HfSi3O8 (P3), at 1.5 GPa / HSE06 / calculated lowest direct band-gap energy E_dir 6.871 eV
FeSSe (Pmn2₁), +2.4% (100) biaxial strain / GW (G0W0@PBEsol) / calculated lowest direct band-gap energy E_dir 0.959 eV
Al₃InN₄ (Cm), under uniaxial strain of +1.5% in the [010] direction / LDA / calculated lowest direct band-gap energy E_dir 2.307 eV
LiNaO₆Ta₂ (R3), under uniaxial strain of -4.5% in the [112̄0] direction / GW (G0W0@PBE) / calculated lowest direct band-gap energy E_dir 4.796 eV
4H-CSi (P6₃mc), (0001) plane strained biaxially by +1%, remaining dimensions unchanged / HSE06@PBE / calculated lowest direct band-gap energy E_dir 4.433 eV [expt.: unstrained CSi (cubic, F-43m): smallest direct gap 6.0 eV (300 K)]
PtSe₄Sn (P3̄m1) / r2SCAN+rVV10 / calculated lowest direct band-gap energy E_dir 1.208 eV
cubic perovskite CaO₃Ti / r2SCAN / calculated lowest direct band-gap energy E_dir 2.795 eV [expt.: CaO3Ti (orthorhombic perovskite, Pnma): smallest direct gap 3.5 eV (Gamma-Gamma, approximate)]
MoSeTe, sheet / r2SCAN / calculated lowest direct band-gap energy E_dir 1.485 eV
Ga4AlAs5 (Cm), +1% uniaxial strain along [010] / PBE0@PBE / calculated lowest direct band-gap energy E_dir 1.584 eV [expt.: Al0.2Ga0.8As (alloy, F-43m): band gap 1.76 eV (film, low temperature, -400 mV bias, photocurrent onset)]
ClTl (Fm3̄m), under uniaxial strain of +0.75% in the [001] direction / PBE / calculated lowest direct band-gap energy E_dir 2.564 eV [expt.: unstrained ClTl (CsCl structure, Pm-3m): smallest direct gap 3.41 eV (4.2 K, X6+ to X6-)]
SrCu2Al2O6 (I4/mcm) / PBEsol0 / calculated lowest direct band-gap energy E_dir 1.510 eV
GaAlN2 (Cm), +2% biaxial strain in the (010) plane, other dimensions held / HSE06@PBE / calculated lowest direct band-gap energy E_dir 3.693 eV
HfO₂ (P3̄m1), +3.6% shear, axes [112̄0] and [0001] / GW (G0W0@PBE) / calculated lowest direct band-gap energy E_dir 6.788 eV [expt.: unstrained HfO2 (monoclinic, P21/c): smallest direct gap 5.61 eV (powder, 300 K, diffuse reflectance)]
alpha-CsPbI3 (Pm-3m) / r2SCAN / calculated lowest direct band-gap energy E_dir 1.729 eV
O₆Si₂Zr (C222) / HSE06@PBE / calculated lowest direct band-gap energy E_dir 7.013 eV
Pb2ZrTiO6 (P4mm), +1.2% biaxial strain in the (001) plane / PBEsol / calculated lowest direct band-gap energy E_dir 1.918 eV